1. Pd2Si (P63/mmc): PBE calculated E_gap 0.00 eV; vs measured: Pd2Si (P-62m): band gap = 0 eV (a metal, no gap)
2. PbZr3O4F6 (Fm-3m): HSE06@PBE calculated E_gap 4.25 eV
3. W3MoS4Se4 (Pm), [010] axis strained by +1.5%, remaining dimensions unchanged: PBE+D3(BJ) calculated E_gap 0.73 eV
4. GaYN2 (P3m1): GW (G0W0 from PBE) calculated E_gap 1.70 eV
5. antifluorite Li2Te, -3% [001] uniaxial strain: GW (G0W0 from PBE) calculated E_gap 3.58 eV
6. zinc-blende GaSb (F-43m), +2% biaxial strain parallel to (001): LDA calculated E_gap 0.00 eV; vs measured: unstrained GaSb (zincblende, F-43m): band gap = 0.81 eV (4 K)
7. PbSi3C4 (P3m1), +0.75% uniaxial strain along [11-20]: PBEsol calculated E_gap 0.16 eV
8. GeBiSbSe4 (Cm): optB88-vdW calculated E_gap 0.37 eV